Calculated properties

Crystal; Space group; Case; Method; Calculated VBM–CBM gap [eV]; lab value
Y2Cl2IBr3; P1; -; HISS; 5.1; -
CsH2I; Pmmn; -; DD-r²SCANH; 7.1; -
Si5C3; R3m; +2% uniaxial strain along [0001], other dimensions held; HSE06; 0.0; -
CdO; R3m; -; HSE06; 1.1; CdO (Fm-3m): band gap = 0.84 eV (100 K, thermoreflectance)
CuAu-ordered CuInS2; P-4m2; -; mBEEF; 0.5; CuInS2 (chalcopyrite, I-42d): band gap = 1.53 eV
IrTiLiSi; F-43m; -; HSE06; 1.8; -
ordered In1.5Al0.5S3; R3; -; HSE06; 1.9; -
Zn2Ni2NbTi; P-3m1; at 5 GPa; r²SCAN+SOC; 0.0; -
Al5PAs3Sb; R3m; -; HISS+SOC; 1.0; -
In2CuCl4; C2/m; -; r²SCAN+rVV10; 0.0; -
Bi2SnIn2; C2/m; -; HSE06; 0.0; -
InAl4P2Sb3; R3m; -; MGGAC; 0.7; -
PdHf3; P4/mmm; -; r²SCAN; 0.0; -
InScY2N4; Pmmm; at 5 GPa; AK13; 1.4; -
CuPd2Fe; Fmmm; -; HSE06; 0.0; -
GaRuSr2; R3m; +1.5% biaxial strain in the (0001) plane, other dimensions held; M06-SX; 0.0; -